Computed values

Crystal  Symmetry  Case  Method  Result  experiment
AuCu5Sn3Bi3  P3m1  -  r²SCAN  lattice constant a 4.302 Å; lattice constant c 15.53 Å  -
magnesium cadmium sulfide MgCd$_3$S$_4$  P$\bar{4}$m2, No. 115  -  HSE06  lattice constant a 4.128 Å; lattice constant c 11.63 Å; density 4.103 g/cm³; mean distance to the nearest neighbour 2.514 Å; mean distance from Cd to its 4 nearest neighbours 2.548 Å  -
intermetallic Sc$_5$RhPd$_4$  P4/mmm, No. 123  -  r²SCAN  lattice constant a 3.293 Å; lattice constant c 16.22 Å; density 7.112 g/cm³; mean distance to the nearest neighbour 2.834 Å; shortest distance between two atoms 2.815 Å  -
MgCd3Zn2O6  R3  -  HSE06  lattice constant a 5.892 Å; lattice constant c 16.80 Å  -
orthorhombic AgAlO$_2$  -  iridium-on-silver substitution (Ir$_\text{Ag}$), 1 in 8  HSE06  lattice constant a 5.418 Å; lattice constant b 6.949 Å; lattice constant c 5.415 Å; mean distance from the doped site to its 4 nearest neighbours 2.141 Å; change in volume per atom -0.840 %  -
YRhBC  P4/nmm  N substituting for C, 1 in 8  r²SCAN  lattice constant a 3.695 Å; lattice constant c 7.710 Å; mean distance from the doped site to its nearest neighbour 1.433 Å; change in volume per atom -0.547 %  -
GeSi$_3$  Pmmn, No. 59  -  r²SCAN  lattice constant a 3.888 Å; lattice constant b 7.775 Å; lattice constant c 5.485 Å  -
Ge$_6$SiC  Cm, No. 8  -  r²SCAN  lattice constant a 12.58 Å; lattice constant b 3.763 Å; lattice constant c 6.602 Å; density 5.136 g/cm³; mean distance to the nearest neighbour 2.221 Å; β of the conventional cell 100.1 °  -
Hf4PtPd  P4/mmm  Ti substituting for Hf (next to 9 Hf, 1 Pd and 4 Pt), 2.78% Ti  r²SCAN  lattice constant a 3.285 Å; lattice constant c 10.66 Å; mean distance from the doped site to its 14 nearest neighbours 3.092 Å; change in volume per atom -0.456 %  -
4H-AgI  P6$_3$mc, No. 186  -  HSE06+D3  lattice constant a 4.563 Å; lattice constant c 14.76 Å; density 5.859 g/cm³; mean distance to the nearest neighbour 2.865 Å; mean spacing of the layers 7.381 Å  AgI (cubic): density = 5.67 g/cm³
intermetallic Ta$_3$Ni  Pm$\bar{3}$n, No. 223  -  r²SCAN  lattice constant a 5.065 Å  -
NiAs-type TiS  -  magnesium-on-titanium substitution (Mg$_\text{Ti}$), 1 in 18  r²SCAN  lattice constant a 3.306 Å; lattice constant c 6.362 Å; mean distance from the doped site to its 6 nearest neighbours 2.509 Å; change in volume per atom 1.554 %  -
Sc$_2$GeTe  R3m, No. 160  -  PBEsol  lattice constant a 3.960 Å; lattice constant c 20.05 Å; density 5.307 g/cm³; mean distance to the nearest neighbour 2.760 Å; shortest distance between two atoms 2.676 Å  -
Pt3CdO6  Cmmm  Ag substituting for Cd, 1 in 4  r²SCAN  lattice constant a 7.241 Å; lattice constant b 10.25 Å; lattice constant c 3.157 Å; mean distance from the doped site to its 8 nearest neighbours 2.428 Å; change in volume per atom -0.176 %  -
Mg$_2$AgGeTe$_4$  I$\bar{4}$2m, No. 121  antimony-on-germanium substitution (Sb$_\text{Ge}$), 1 in 5  r²SCAN  lattice constant a 6.531 Å; lattice constant c 12.67 Å; mean distance from the doped site to its 4 nearest neighbours 2.974 Å; change in volume per atom 1.369 %  -
intermetallic Ta$_7$Mo  P$\bar{1}$, No. 2  vanadium-on-tantalum substitution (next to 4 Mo and 4 Ta), 1 in 28  PBEsol  lattice constant a 3.247 Å; lattice constant b 4.615 Å; lattice constant c 9.605 Å; mean distance from the doped site to its 8 nearest neighbours 2.782 Å; change in volume per atom -0.732 %  -
Ba$_3$Ga$_3$Si$_2$NbO$_{14}$  P321, No. 150  hydrogen-on-oxygen substitution (H$_\text{O}$) (site 1 of 3), 3.57% H  r²SCAN  lattice constant a 8.525 Å; lattice constant c 5.240 Å; mean distance from the doped site to its nearest neighbour 1.519 Å; change in volume per atom 0.479 %  -
ZrSiO$_4$  C2/c, No. 15  -  r²SCAN  lattice constant a 6.706 Å; lattice constant b 10.53 Å; lattice constant c 4.742 Å; density 5.143 g/cm³; mean distance to the nearest neighbour 1.734 Å; mean distance from Zr to its 8 nearest neighbours 2.211 Å  ZrSiO4 (phase not stated): density = 4.68 g/cm³
ScAg4  I4/m  -  r²SCAN  lattice constant a 6.607 Å; lattice constant c 4.064 Å  a = 6.574, c = 4.069 Å (MoNi4 type (D1a), powder)
In3Al2P2As3  Imm2  -  HSE06  lattice constant a 4.130 Å; lattice constant b 4.141 Å; lattice constant c 29.28 Å; density 4.544 g/cm³; mean distance to the nearest neighbour 2.513 Å; shortest distance between two atoms 2.418 Å  -
intermetallic IrRhNi$_2$  I$\bar{4}$m2, No. 119  platinum-on-iridium substitution (Pt$_\text{Ir}$), 1 in 9  r²SCAN  lattice constant a 3.625 Å; lattice constant c 7.474 Å; mean distance from the doped site to its 12 nearest neighbours 2.610 Å; change in volume per atom 0.282 %  -
hexagonal TiB$_2$  -  lutetium-on-titanium substitution (Lu$_\text{Ti}$), 1 in 8  r²SCAN  lattice constant a 3.051 Å; lattice constant c 3.293 Å; mean distance from the doped site to its 12 nearest neighbours 2.455 Å; change in volume per atom 3.626 %  -
intermetallic Zr$_3$Pd$_2$Al  P4/mmm, No. 123  hafnium-on-zirconium substitution (Hf$_\text{Zr}$) (next to 4 Al, 4 Pd and 4 Zr), 1 in 12  r²SCAN  lattice constant a 3.072 Å; lattice constant c 11.77 Å; mean distance from the doped site to its 12 nearest neighbours 2.975 Å; change in volume per atom -0.247 %  -
SrPd2InSi  P4/nmm  Ca substituting for Sr, 12.5% Ca  r²SCAN  lattice constant a 4.390 Å; lattice constant c 10.63 Å; mean distance from the doped site to its 17 nearest neighbours 3.378 Å; change in volume per atom -0.657 %  -
francium potassium iron fluoride Fr$_2$KFeF$_6$  Fm$\bar{3}$m, No. 225  silver-on-potassium substitution (Ag$_\text{K}$), 1 in 4  PBEsol  lattice constant a 9.022 Å; mean distance from the doped site to its 6 nearest neighbours 2.519 Å; change in volume per atom -1.997 %  -
BiGaTeO6  P312  -  r²SCAN  lattice constant a 5.163 Å; lattice constant c 5.009 Å  a = 5.107, c = 4.932 Å (single crystal)
scheelite-type ScVO4  I41/a  Nb substituting for Sc, 1 in 8  HSE06  lattice constant a 4.833 Å; lattice constant c 10.62 Å; mean distance from the doped site to its 8 nearest neighbours 2.118 Å; change in volume per atom -0.430 %  -
C11b Cr2Al  I4/mmm  Ag substituting for Cr, 1 in 18  r²SCAN  lattice constant a 2.932 Å; lattice constant c 8.759 Å; mean distance from the doped site to its 4 nearest neighbours 2.528 Å; change in volume per atom 1.653 %  -
tantalum molybdenum aluminum nitride Ta$_2$MoAlN$_2$  P4/nmm, No. 129  iron-on-aluminum substitution (Fe$_\text{Al}$), 1 in 8  r²SCAN  lattice constant a 3.060 Å; lattice constant c 15.54 Å; mean distance from the doped site to its nearest neighbour 1.981 Å; change in volume per atom -0.447 %  -
intermetallic MgHfNiZn  F$\bar{4}$3m, No. 216  -  r²SCAN  lattice constant a 6.310 Å; density 8.640 g/cm³; mean distance to the nearest neighbour 2.732 Å; shortest distance between two atoms 2.732 Å  -
Li$_6$S$_2$Se  C2/m, No. 12  oxygen-on-sulfur substitution (O$_\text{S}$), 1 in 8  PBEsol  lattice constant a 5.665 Å; lattice constant b 5.666 Å; lattice constant c 8.985 Å; mean distance from the doped site to its 8 nearest neighbours 2.237 Å; change in volume per atom -4.108 %  -
Ti3Rh4Ni  P4/mmm  -  r²SCAN  lattice constant a 4.201 Å; lattice constant c 6.387 Å; density 9.043 g/cm³; mean distance to the nearest neighbour 2.623 Å; mean distance from Ni to its 12 nearest neighbours 2.771 Å  -